We ran DFT-LDA on Cr2FeGaN in P4/mmm (+1.2% biaxial strain in the (001) plane) and found that its D(E) averaged from about 0.2 eV below to about 0.2 eV above E_F is 0.891 states/eV per atom, its spin polarisation of the electronic states near the Fermi level is -5.74 %, its maximum site-projected spin moment is 0.977 μ_B, its magnetocrystalline anisotropy energy E_MCA (positive favors an easy axis) is 0.002 meV atom⁻¹, its E_MCA/V (easy axis positive) is 0.025 MJ/m³ and its orbital part of the moment on the most strongly magnetic element is 0.062 μ_B.
We ran PET-OMat-S (machine-learned potential) on Au4Ni2Li3 in C2/m and found that its bulk modulus K is 92 GPa.
Measurements on unstrained Ni3Al (cubic Cu3Au type (L1_2), Pm-3m) find an ordered moment of 0.075 μB (for Ni, magnetisation). We ran vdW-DF2 on L12 Ni3Al (-1.6% uniaxial strain along [111]) and found that its D(E) averaged from about 0.2 eV below to about 0.2 eV above E_F is 0.955 states/eV per atom, its mean Fermi velocity ⟨v_F⟩ is 2.322 10⁵ m/s, its spin polarisation of the electronic states near the Fermi level is -43.28 %, its maximum site-projected spin moment is 0.241 μ_B, its energy relative to the unstrained structure is 2.382 meV atom⁻¹ and its tension-positive uniaxial stress is -3.980 GPa.
When In3Ga2Sb4As in I-4m2 is calculated with PET-OMat-S (machine-learned potential), the bulk modulus K is 41 GPa.
We ran DFT-LDA on KNp2Te6 in Immm (remark: doubtful: the k-mesh, or the interpolation on it, may be too coarse) and found that its maximum site-projected spin moment is 3.268 μ_B.
We ran hybrid DFT (HSE06) on BiTeSe3 in P2_1/m and found that its computed band gap is 0.00 eV.
When Ca4Cu8PbGeAs6 in I-42m is calculated with DFT (r2SCAN), the D(E) averaged from about 0.4 eV below to about 0.4 eV above E_F is 0.265 states/eV per atom.
When La6GdSe8 in Fm-3m is calculated with hybrid DFT (HSE06), the bulk modulus K is 63 GPa.
When NiCd8 in I4/mmm is calculated with SG4, the D(E) averaged from about 0.2 eV below to about 0.2 eV above E_F is 0.387 states/eV per atom.
We ran TASK on Fe3AlSiGe in P4/nmm and found that its D(E) averaged from about 0.4 eV below to about 0.4 eV above E_F is 0.571 states/eV per atom.
When BaMnOsO6 in P312 is calculated with DFT (PBEsol), the maximum site-projected spin moment is 2.378 μ_B.
When IrGe in Pnma (at 6 GPa) is calculated with DFT (r2SCAN), the power reflection coefficient at 589 nm is 40.51 %, the 589 nm refractive index is 3.545, the optical extinction coefficient at a wavelength of 589 nm is 1.783, the 193 nm refractive index is 2.577 and the optical extinction coefficient at a wavelength of 193 nm is 2.419.